DFT results

Q: What does DFT-HSE06 give for Li4NiN2 [No. 71] (remark: not the ground state)?
A: The magnetic moment is 0.29 μB per atom.

Q: What does DFT-r2SCAN give for MnFe4Co2Pd [No. 139]?
A: The magnetic moment is 2.42 μB per atom.

Q: What does DFT-PBEsol give for VPd3 [P63/mmc] (+1.5% biaxial strain in the (0001) plane, other dimensions held)?
A: The magnetic moment is 0.27 μB per atom.

Task: estimate the DFT-r2SCAN result for CoPd2 [Immm] (spins up-up-down-down).
Answer: magnetic moment 0.00 μB per atom

Q: What does DFT-HSE06 give for Sc6Ru4FeCo [P4/mmm]?
A: The magnetic moment is 0.27 μB per atom.

Q: What does DFT-PBEsol give for Pd9Ni2Se [No. 123] (remark: doubtful)?
A: The magnetic moment is 0.28 μB per atom.

Q: What does DFT-PBEsol give for Pd4Ni4Pt [No. 139]?
A: The magnetic moment is 0.51 μB per atom.

Task: estimate the DFT-HSE06 result for Co3Ga2SnGe [No. 15] (spins ferromagnetic).
Answer: magnetic moment 0.37 μB per atom

Task: estimate the DFT-HSE06 result for FePt4Zn [No. 123].
Answer: magnetic moment 0.66 μB per atom

Task: estimate the DFT-PBEsol result for RuCo2NiAl4 [No. 123] (-2.4% biaxial strain in the (100) plane).
Answer: magnetic moment 0.00 μB per atom

Task: estimate the HISS result for Ru6Cu2IrCo6 [No. 8] (+0.8% uniaxial strain along [001]) (remark: not the ground state).
Answer: magnetic moment 1.47 μB per atom

Task: estimate the DFT-PBEsol result for Cr2In2C [No. 194].
Answer: magnetic moment 0.09 μB per atom

Q: What does LDA (VWN) give for Fe2ZnSi [No. 123] (+1.5% uniaxial strain along [001])?
A: The magnetic moment is 0.33 μB per atom.

Task: estimate the optPBE-vdW result for Fe2AgIn3 [No. 123].
Answer: magnetic moment 0.73 μB per atom

Q: What does DFT-PBEsol give for RhCo3Ag3Au [No. 115]?
A: The magnetic moment is 0.77 μB per atom.

Q: What does N12 give for Ru3Rh2Co2 [No. 12]?
A: The magnetic moment is 0.28 μB per atom.

Task: estimate the DFT-HSE06 result for Mn5CoZn4 [No. 123].
Answer: magnetic moment 2.19 μB per atom

Q: What does DFT (LDA) give for PtMn [No. 123] (+3% biaxial strain in the (100) plane)?
A: The magnetic moment is 0.00 μB per atom.

Q: What does PBEsol+SOC give for Co3Al3Si [No. 166]?
A: The magnetic moment is 0.10 μB per atom.

Q: What does AM05 give for Pt5NiAg4 [No. 123]?
A: The magnetic moment is 0.11 μB per atom.

Task: estimate the DFT-r2SCAN result for CoNi2Cd [No. 123].
Answer: magnetic moment 0.74 μB per atom

Q: What does rVV10 give for CoIr4Zn [No. 123]?
A: The magnetic moment is 0.22 μB per atom.

Q: What does WC give for Heusler MnCo2Sn?
A: The magnetic moment is 1.26 μB per atom.
In the lab, it shows a saturation moment per atom of 1.225 μB (polycrystal, 4.2 K, magnetisation at 70 kOe).

Q: What does B1WC give for Cs2NaMnH6 [No. 164] (+3% biaxial strain in the (0001) plane, other dimensions held)?
A: The magnetic moment is 0.20 μB per atom.